Computed values

Calculations on rhombohedral VFe₄AlSi₂ (vanadium iron aluminum silicide) (space group R3̄m, No. 166) (biaxial ε_∥ = -2.25%, (101̄0) plane) with HISS yield a calculated E_gap of 1.69 eV.

Calculations on 2H-WSe2 (space group P63/mmc) (+1.5% shear strain between [11-20] and [0001]) with HSE06+D3 (remark: without LO-TO splitting) yield a highest Γ-point phonon frequency of 323 cm^-1. Measurements on unstrained WSe2 (P63/mmc) find a highest zone-centre phonon of 310 cm⁻¹ (resonant Raman scattering).